First-principles data

| Compound | Space group | Case | Functional | Remark | Computed band gap [eV] | expt. |
|---|---|---|---|---|---|---|
| Sn$_3$Pb$_3$SeTe$_5$ | #10 | (110)-oriented surface, 7.7 Å film | DFT-HSE06 | - | 1.0 | - |
| orthorhombic RuCrO4 (010) | Cmmm | thickness t = 9.6 Å | DFT-PBEsol | doubtful | 0.0 | - |
| RuCa$_2$Si$_2$ | #12 | (010)-oriented surface, 6.4 Å film | DFT-PBEsol | - | 0.0 | - |
| Ga$_5$AlMn$_2$ | #21 | - | HISS | - | 0.0 | - |
| SnInAu | #216 | (110)-oriented surface, 11.7 Å film | HSEsol+SOC | - | 0.0 | - |
| ZrSi2-type HfGe$_2$ | - | (110)-oriented surface, 7.3 Å film | DFT-HSE06 | - | 0.0 | bulk HfGe2 (Cmcm): band gap = 0 eV (a metal, no gap) |
| CaO2 | C2/c | (010) surface, 5.3 Å film | DFT-HSE06 | - | 2.7 | - |
| Re$_2$SSe$_2$Te | #2 | 2D slab, 1 layer | HSE06+D3 | - | 1.8 | - |
| Y2Ni2Cu3 | C2/m | (100) surface, 8.8 Å film | HISS | - | 0.0 | - |
| BaAgSeF | P4/nmm | (100) surface, 8.6 Å film | DFT (LDA) | - | 1.1 | - |
| Hf$_3$SiC | #63 | (110)-oriented surface, 6.5 Å film | DFT-r2SCAN | - | 0.0 | - |
| Si$_3$C | #63 | (001)-oriented surface, 5.0 Å film | DFT-HSE06 | - | 0.0 | - |
| Ru2PO5 | I41/amd | - | N12 | - | 0.0 | - |
| CdGeO$_3$ perovskite | - | (100)-oriented surface, 10.6 Å film | r2SCAN+D3(BJ)-ATM | - | 1.8 | - |
| Al$_4$Ni$_3$Rh | #123 | (110)-oriented surface, 10.2 Å film | DFT-r2SCAN | - | 0.0 | - |
| PtTaSe$_3$Te | #8 | 2D slab, 3 layers | HSE06+D3(BJ) | - | 0.0 | - |
| V$_2$AgLi$_3$K$_2$O$_8$ | #81 | - | optB88-vdW | - | 2.8 | - |
| AlCoLa | #14 | (001)-oriented surface, 10.1 Å film | DFT-HSE06 | - | 0.0 | - |
| FeTeS | #10 | - | DFT-HSE06 | - | 0.0 | - |
| PtMnS$_4$ | #10 | - | rev-vdW-DF2 | doubtful: it relaxed to a cell whose proportions differ from the given one's by over 8% | 0.0 | - |
| Y$_3$PTe$_2$ | #164 | (10$\bar{1}$0)-oriented surface, 3.6 Å film | DFT-PBEsol | - | 0.0 | - |
| bcc Fe | #229 | (110)-oriented surface, 7.9 Å film | DFT (LDA) | - | 0.0 | bulk Fe (Im-3m): band gap = 0 eV (a metal, no gap) |
| ZnSnS$_2$ | #8 | 2D slab, 2 layers | HSE06+D3 | - | 2.4 | - |
| MnMoNbTa | #216 | (110)-oriented surface, 8.8 Å film | DFT-HSE06 | - | 0.0 | - |